Q: What does WC give for MgSi<sub>2</sub> (P-3m1, #164)?
A: The N(E) within ~0.2 eV of E<sub>F</sub> is 0.199 states/eV per atom and the average band velocity magnitude at E<sub>F</sub> is 8.944 10⁵ m/s.

Task: estimate the GGA-PBEsol result for cubic perovskite RbZnF<sub>3</sub> (Pm-3m, #221) (+1.5% shear strain between [110] and [001]).
Answer: static dielectric constant κ 8.1

Experiment gives unstrained HgTe (F-43m) a Poisson's ratio of 0.35 (290 K, Hill average from single-crystal stiffnesses), a longitudinal speed of sound of 2.76 km/s (298 K) and a Debye temperature of 141.5 K.
Task: estimate the GGA-PBEsol result for wurtzite HgTe (P63mc) (on the lattice of CdTe) (remark: doubtful).
Answer: c<sub>44</sub> 11.05 GPa, ν<sub>H</sub> 0.370, longitudinal wave velocity of the polycrystalline aggregate 2.768 km s⁻¹, transverse sound velocity v<sub>t</sub> of the polycrystalline aggregate 1.259 km s⁻¹ and θ<sub>D</sub> from elastic constants 130.1 K

Task: estimate the r2SCAN+rVV10 result for SnSi<sub>5</sub> (P2<sub>1</sub>/m, #11) (-1% biaxial strain in the (001) plane).
Answer: strain-induced change in total energy 2.528 meV atom⁻¹ and avg. in-plane stress (+ = tension) -1.881 GPa

Task: estimate the PBE+D4 result for CsAuAgCl<sub>3</sub> (Ama2, #40).
Answer: volume per atom 30.0 Å³ per atom

Task: estimate the PBE+U result for GdFe<sub>2</sub>Ga<sub>2</sub>Al<sub>8</sub> (Cmcm, #63).
Answer: ΔH<sub>f</sub> -0.33 eV/atom

Task: estimate the LDA result for Li<sub>2</sub>NiAs<sub>2</sub> (Cmcm, #63).
Answer: volume per atom 15.5 Å³ per atom

Task: estimate the HSE06@PBE result for a sheet of AsP (-1.5% biaxial strain in its plane).
Answer: calculated E<sub>gap</sub> 0.88 eV

Q: What does PET-MAD-S 1.6 (machine-learned potential) give for Cs2ScInBr6 (Fm-3m)?
A: The volume per atom is 37.9 Å³ per atom.

Q: What does GGA-PBEsol give for elpasolite Cs2LiLaCl6 (Fm-3m) (at 2 GPa)?
A: The calculated E<sub>gap</sub> is 4.75 eV.

Task: estimate the rSCAN result for Sb<sub>2</sub>B<sub>3</sub>N<sub>5</sub> (R3m, #160).
Answer: calculated E<sub>gap</sub> 0.00 eV

When Nb2SnC (P63/mmc) is measured, the Young's modulus is 216 GPa.
Q: What does r²SCAN give for Nb<sub>2</sub>SnC MAX phase?
A: The N(E) within ~0.2 eV of E<sub>F</sub> is 0.414 states/eV per atom, the G<sub>VRH</sub> is 86.30 GPa, the Hill-averaged Young's modulus is 221.6 GPa, the c<sub>11</sub> is 264.9 GPa, the c<sub>12</sub> is 99.45 GPa and the c<sub>13</sub> is 135.1 GPa.

Q: What does PW91 give for Cu<sub>2</sub>InScO<sub>4</sub> (P2/m, #10)?
A: The volume per atom is 13.8 Å³ per atom.

Q: What does GGA-PBE give for NbCo<sub>2</sub>Al (P4/mmm, #123)?
A: The minimum optical phonon frequency ω<sub>min</sub> at the Γ point (imaginary modes negative) is 161.9 1/cm.

Task: estimate the PET-OMat-S (machine-learned potential) result for Ta<sub>6</sub>PtAl (P-4m2, #115).
Answer: ΔH<sub>f</sub> -0.30 eV/atom

Task: estimate the SevenNet-0 (machine-learned potential) result for Pd<sub>5</sub>AuSn<sub>2</sub> (Amm2, #38) (at 8 GPa).
Answer: volume per atom 16.2 Å³ per atom

Q: What does PBEsol+U give for Cu<sub>3</sub>In<sub>2</sub>GaO<sub>6</sub> (P-3m1, #164)?
A: The minimum optical phonon frequency ω<sub>min</sub> at the Γ point (imaginary modes negative) is 25.87 1/cm.

Q: What does SevenNet-0 (machine-learned potential) give for Ge3S2Se (I4/mmm)?
A: The volume per atom is 21.3 Å³ per atom.

Q: What does r2SCAN+rVV10 give for InGaSSe (R3m, #160) (+3% uniaxial strain along [11-20], other dimensions held)?
A: The electron effective mass is 0.14 m₀.

Experiment gives ZrAs (Fm-3m) a = 5.434 Å (B1).
Task: estimate the GGA-PBE result for ZrAs (Fm-3m).
Answer: cell parameter a 5.462 Å, mass per unit volume 6.772 g/cm³, mean NN distance 2.731 Å, minimum first-shell coordination distance d<sub>min</sub> of Zr 2.731 Å and first-shell Zr bond distance (max.) 2.731 Å

Task: estimate the GGA-PBEsol result for KSr<sub>2</sub>AsI<sub>2</sub> (P-6m2, #187) (remark: without LO-TO splitting).
Answer: ω<sub>max</sub>(Γ) 176 1/cm

Q: What does GGA-PBE give for Sc<sub>2</sub>GaN<sub>3</sub> (Immm, #71)?
A: The first-shell Ga bond distance (max.) is 2.258 Å.

Task: estimate the GFN1-xTB (tight binding) result for ordered MoS<sub>0.25</sub>Se<sub>1.75</sub> (Pm, #6) (remark: doubtful: it relaxed to a cell whose proportions differ from the given one's by over 8%).
Answer: volume per atom 20.0 Å³ per atom

Task: estimate the PET-OMAD-S (machine-learned potential) result for HfTa2Nb2N5 (I4/mmm).
Answer: G<sub>VRH</sub> 133.8 GPa, Hill-averaged Young's modulus 348.8 GPa, c<sub>11</sub> 488.2 GPa, c<sub>12</sub> 318.4 GPa, c<sub>13</sub> 118.9 GPa and c<sub>33</sub> 577.6 GPa

Task: estimate the GGA-PBEsol result for Co2PtAl (Pmmm) (+1.6% biaxial strain in the (100) plane, other dimensions held).
Answer: net spin moment 0.64 μ_B/atom

Q: What does PET-MAD-S 1.6 (machine-learned potential) give for Al<sub>2</sub>B<sub>4</sub>N<sub>3</sub>Sb<sub>3</sub> (P3m1, #156) (remark: doubtful: it includes the strain energy of another functional's geometry)?
A: The ΔH<sub>f</sub> is 0.47 eV/atom.

Task: estimate the GGA-PBEsol result for hydrophilite (CaCl<sub>2</sub>) (remark: doubtful: the cell may not be fully relaxed).
Answer: minimum optical phonon frequency ω<sub>min</sub> at the Γ point (imaginary modes negative) 16.71 1/cm

Task: estimate the r²SCAN result for Ag<sub>2</sub>CdGeSe<sub>4</sub> (I-42m, #121).
Answer: volume per atom 26.4 Å³ per atom

Task: estimate the HSE06 result for Pb2HfTiO6 (P4/mmm).
Answer: calculated E<sub>gap</sub> 2.85 eV

Q: What does PET-OMAD-S (machine-learned potential) give for KCu<sub>4</sub>As<sub>2</sub> (R-3m, #166) (+3% biaxial strain in the (0001) plane)?
A: The strain-induced change in total energy is 17.32 meV atom⁻¹ and the avg. in-plane stress (+ = tension) is 5.042 GPa.

Task: estimate the PET-OMat-S (machine-learned potential) result for VP2O7 (P21/c) (-0.8% biaxial strain in the (001) plane).
Answer: strain-induced change in total energy 0.619 meV atom⁻¹ and avg. in-plane stress (+ = tension) -0.811 GPa

Task: estimate the optB86b-vdW result for PtNi<sub>2</sub> (Immm, #71) (-2% uniaxial strain along [100]).
Answer: N(E) within ~0.2 eV of E<sub>F</sub> 1.527 states/eV per atom, average band velocity magnitude at E<sub>F</sub> 2.674 10⁵ m/s, near-E<sub>F</sub> spin polarization -66.76 % and maximum spin magnetic moment on a single atom 0.664 μB